Simulation summary

| Crystal | Space group | Case | Functional | Volume [Å³/atom] | observed |
|---|---|---|---|---|---|
| HFeSe2 | Pnnm | +3% biaxial strain parallel to (100) | DFT (LDA) | 13.7 | - |
| Sn2Ge5Te7 | C2/m | - | WC | 28.1 | - |
| Al3PAs2 | Cc | - | WC | 22.1 | - |
| W3MoGeSi7 | Cm | - | DFT-r2SCAN | 13.6 | - |
| Ga5As4Sb | R3m | -1.2% uniaxial strain along [0001] | GFN1-xTB (tight binding) | 24.9 | - |
| strontium lanthanum gallate | I4mm | - | MACE-MPA-0 (machine-learned potential) | 13.6 | - |
| RbCoAs3O9 | P1 | - | PBE+U | 16.1 | - |
| Al2GeSiO7 | Cm | - | DFT-r2SCAN | 10.4 | - |
| ZnZrH6 | R-3m | - | PET-OMAD-S (machine-learned potential) | 6.6 | - |
| SnGe | I-4m2 | +0.5% biaxial strain in the (110) plane | DFT (LDA) | 22.2 | - |
| divanadium hydride | I4_1/amd | -3% biaxial strain parallel to (001) | DFT-r2SCAN | 9.1 | - |
| Li2BiSbS4 | Pmma | - | DFT-r2SCAN | 20.7 | - |
| β-quartz silicon(IV) oxide | - | +3% biaxial strain parallel to (10-10) | non-SCC DFTB (tight binding) | 13.4 | unstrained SiO2 (P6222): volume = 13.23 Å³/atom (diffraction) |
| copper monobromide-IV | - | - | PBE+D3(BJ) | 21.2 | CuBr (F-43m): volume = 23.09 Å³/atom (diffraction) |
| scandium aluminum indium nitride (Sc2AlIn3N6) | P1 | +1.5% biaxial strain parallel to (010) | CHGNet 0.3.0 (machine-learned potential) | 14.8 | - |
| InAg7O4 | C2/m | +0.75% biaxial strain in the (001) plane | DFT-PBEsol | 17.7 | - |
| molybdenum tungsten sulfide (MoW2S9) | Cmmm | pressure: 3 GPa | GFN1-xTB (tight binding) | 26.5 | - |
| SiGe | P3m1 | uniaxially strained by +3.6% along [11-20] | DFT-PBE | 22.6 | - |
| indium aluminum arsenide (In6AlAs7) | I-4m2 | uniaxially strained by -1.5% along [110] | DFT-PBEsol | 27.2 | - |
| D022 tantalum trialuminide | - | pressure: 4 GPa | DFT-PBEsol | 15.1 | TaAl3 (I4/mmm) at ambient pressure: volume = 15.75 Å³/atom (293 K, diffraction) |
| lanthanum nickel titanium sulfide (La2NiTiS6) | Fm-3m | - | DFT-PBEsol | 19.1 | - |
| HfTiO4 | P21/m | - | DFT-PBEsol | 10.6 | - |
| InBP2 | R3m | +1.2% biaxial strain parallel to (0001) | PET-OMAD-S (machine-learned potential) | 18.1 | - |
| HfSi3O8 | C2 | - | MACE-MPA-0 (machine-learned potential) | 17.7 | - |